Formula	Space group	System	Functional	Remark	Result	measured
CsK2Br3	I4/mmm	-	HSE06	-	elastic tensor component C44 4.27 GPa; Voigt-Reuss-Hill Poisson ratio ν_VRH 0.279; isotropic aggregate V_P 2.665 km/s; transverse wave speed c_T in a polycrystalline solid 1.476 km/s; elastic Debye temperature θ_D 140.9 K	-
Ta-Ru-Co compound Ta4Ru5Co	C2/m	-	GAM	doubtful: it includes the strain energy of another functional's geometry	formation energy per atom -0.25 eV per atom	-
magnesium zinc sulfide MgZn2S3	Imm2	(0 1 0) face, d_slab = 17.4 Å	HSE06	-	EA 3.39 eV	-
niobium arsenide Nb5As4	I4/m	vanadium substitutional on Nb (12-fold site), site fraction 1/15	PBEsol	-	density of electronic states g(E) within roughly 0.4 eV on either side of the Fermi level 0.425 states/eV per atom	-
Ca-Ga-Bi compound Ca2GaBi4	I4/mmm	neutral Ga vacancy, supercell size: 28 atoms, reference: pure elements	HSE06	doubtful: it includes the strain energy of another functional's geometry	formation energy 0.08 eV	-
ZrMoN2	Pnma	(010) surface, 6.1 Å film	PBEsol	-	E_vac − E_F 3.72 eV	-
Y8CuTe4Se3	R-3m	Br substituting for Se, 1 in 6	MS0	-	density of electronic states g(E) within roughly 0.4 eV on either side of the Fermi level 0.459 states/eV per atom	-
Ba2LaTaO6	R-3	Y substituting for Ba, 7.14% Y	OFR2	-	calculated largest spacing between adjacent energy levels near the Fermi level 3.797 eV; calculated E_LUMO − E_HOMO 0.000 eV	-
magnesium nickel phosphide MgNi6P4	P-6m2	-	LAK	doubtful: it includes the strain energy of another functional's geometry	formation energy per atom -0.43 eV per atom	-
indium gallium aluminum arsenide In4GaAl2As7	R3m	-	r2SCAN0	-	calculated largest spacing between adjacent energy levels near the Fermi level 1.549 eV; calculated E_LUMO − E_HOMO 1.549 eV	-
AgAsIn2Te2	I-4m2	-	r2SCAN	-	Voigt–Reuss–Hill shear modulus 17.24 GPa; VRH-averaged elastic modulus E 46.03 GPa; Voigt-Reuss-Hill Poisson ratio ν_VRH 0.335; isotropic aggregate V_P 3.471 km/s; transverse wave speed c_T in a polycrystalline solid 1.730 km/s; elastic Debye temperature θ_D 181.9 K	-
Ca-Sn compound CaSn2	R-3m	-	r2SCAN	-	length of lattice vector a 4.463 Å; c-axis length 16.47 Å; density ρ 4.866 g/cm³; mean nearest-neighbor separation 3.041 Å; shortest nearest-neighbor distance 2.908 Å	-
francium silver fluoride FrAgF5	C2/m	(1 0 0) face, d_slab = 13.3 Å	OFR2	-	E_vac − E_F 8.19 eV	-
C2Ge4Si5Sn	P3m1	-	HSE06	-	density of electronic states g(E) within roughly 0.4 eV on either side of the Fermi level 0.040 states/eV per atom	-
CaPd2In7	I4/mmm	-	HSE06	doubtful: it includes the strain energy of another functional's geometry	formation energy per atom -0.48 eV per atom	-
LaNiIn	P-62m	(10-10) surface, 6.4 Å film	r2SCAN	-	mean nearest-neighbor separation 2.781 Å; film thickness t from the outermost nuclear positions 5.062 Å; shortest nearest-neighbor distance 2.633 Å	-
barium scandium oxide Ba2ScO4	I4/mmm	(0 0 1) face, d_slab = 6.6 Å	r2SCAN+rVV10	-	density of electronic states g(E) within roughly 0.2 eV on either side of the Fermi level 1.303 states/eV per atom	-
tantalum manganese germanide Ta2Mn3Ge	R-3m	Hf substitutional on Ta, site fraction 1/8	PBEsol	-	density of electronic states g(E) within roughly 0.4 eV on either side of the Fermi level 0.965 states/eV per atom; spin polarization P close to the Fermi level 45.06 %; net spin magnetic moment per cell 11.03 μ_B; maximum local spin moment 1.065 μ_B	-
Ti-Zn-Ga compound Ti5ZnGa2	I4/mmm	-	HSE06	doubtful: it includes the strain energy of another functional's geometry	formation energy per atom -0.29 eV per atom	-
Ba2O2S2Si	P2_1/m	As substitutional on S (5-fold site), site fraction 1/8	PBEsol+D3(BJ)	doubtful: it includes the strain energy of another functional's geometry	substitutional energy 3.59 eV	-
BeHg3S3Te	R3m	-	PBEsol	-	density ρ 7.203 g/cm³; mean nearest-neighbor separation 2.296 Å; length of lattice vector a 8.064 Å; c-axis length 10.25 Å; ⟨d_NN⟩ for Te 2.497 Å; ⟨d_NN⟩ for S 2.108 Å	-
1T-SSeSn	-	-	rev-vdW-DF2	-	calculated largest spacing between adjacent energy levels near the Fermi level 0.692 eV; calculated E_LUMO − E_HOMO 0.692 eV	SSeSn (alloy, P-3m1): band gap 1.59 eV (nanostructure, diffuse reflectance)
Sr2Pt3PdAl4	P-4m2	-	r2SCAN	-	length of lattice vector a 4.425 Å; c-axis length 10.09 Å	-
lanthanum rhodium phosphide LaRh2P2	P3_221	neutral interstitial P, periodic cell with 30 atoms	r2SCAN	-	max. displacement of host atoms 0.791 Å	-
hafnium zirconium cobalt silicide HfZrCoSi2	C2/m	-	mBEEF	doubtful: it includes the strain energy of another functional's geometry	formation energy per atom -0.84 eV per atom	-
Ir-Sn compound IrSn2	Fm-3m	Co substitutional on Sn, site fraction 1/16	r2SCAN+rVV10	-	density of electronic states g(E) within roughly 0.4 eV on either side of the Fermi level 0.458 states/eV per atom; spin polarization P close to the Fermi level -0.50 %; net spin magnetic moment per cell 2.326 μ_B; maximum local spin moment 2.231 μ_B	-
TaTe4	C2/c	Ir substituting for Ta, 1 in 6	LDA	doubtful: it includes the strain energy of another functional's geometry	substitutional energy 2.89 eV	-
copper aluminum germanide Cu9Al2Ge	P4/mmm	Sb substitutional on Ge, site fraction 1/4	r2SCAN+rVV10	-	density of electronic states g(E) within roughly 0.4 eV on either side of the Fermi level 0.287 states/eV per atom	-
Mo-Cr compound Mo2Cr	P-3m1	(0001) face, d_slab = 10.6 Å	r2SCAN	-	E_vac − E_F 3.86 eV	-
cobalt aluminum chloride CoAlCl6	-	free-standing 2D crystal	r2SCAN	-	length of lattice vector a 5.862 Å; vertical height h between the lowest and highest atoms 2.593 Å	-
Rb2ThSnS4	P2/m	neutral S vacancy (next to 1 Sn and 2 Th), 32-atom cell, from the pure elements	rMS-RPBEl	doubtful: it includes the strain energy of another functional's geometry	formation energy 4.03 eV	-
W2SeTe3	-	Mo substituting for W (next to 2 Se and 4 Te) in a sheet, 1 in 12	HSE06	doubtful: it includes the strain energy of another functional's geometry	substitutional energy -0.55 eV	-